Na3CrO4 (space group Pmn21), (230) surface by r²SCAN → surface energy γ 0.42 J/m²
BiAlWO6 (space group P31c, No. 159) by r²SCAN → volumetric mass density 7.61 g/cm³, ΔE vs. competing phases 31 meV atom⁻¹, E_coh 5.76 eV per atom
RbLaIr4Si4 (space group P4/mmm, No. 123) by r²SCAN → ΔEf -0.81 eV per atom
MgInSbTe (space group Pmn21) by r²SCAN → volume per atom 34.6 Å^3/atom
AgVO2(OH)2 (space group C2/c, No. 15) by r2SCAN+rVV10 → volume per atom 10.5 Å^3/atom [observed: AgVO2(OH)2 (Pnma): volume 12.87 Å³/atom (diffraction)]
Fe2(SO4)3 (space group R-3), neutral O vacancy by r2SCAN+rVV10 → change in net magnetic moment per vacancy 0.00 μ_B
K2Sr2Mg5Ti2Sb6TeO30 (space group P3, No. 143) by HSE → computed Eg (direct) 4.72 eV
Ga8SbAs7 (space group Pmn21, No. 31) by HSE → computed band-gap energy (incl. SOC) 0.43 eV
MnAs2 (space group Pnnm), (210) surface by r²SCAN → surface energy γ 1.19 J/m²
Ti8N7 (space group P4332, No. 212) by r²SCAN → bulk elastic modulus 254 GPa
W5Re2C7 (space group P-6m2, No. 187), neutral C vacancy (V(C)) by r²SCAN → change in net magnetic moment per vacancy 0.00 μ_B
K4Ag2Se (space group I-42d), neutral Ag vacancy by r2SCAN+rVV10 → change in net magnetic moment per vacancy 1 μ_B
Mg10Ni3Pt27 (space group I4/m, No. 87) by r²SCAN → volumetric mass density 15.82 g/cm³, ΔE vs. competing phases 30 meV atom⁻¹, E_coh 5.18 eV per atom, DOS(EF) 0.77 per eV per atom
RhAuSn2 (space group Pmma, No. 51) by r²SCAN → net magnetization 0.00 μB per atom
MgSc2Ga2O7 (space group P63mc, No. 186) by r²SCAN → ΔEf -2.95 eV per atom
Ca3SbN(1 1 0) surface (space group Cmcm, No. 63) by r²SCAN → surface energy γ 0.61 J/m²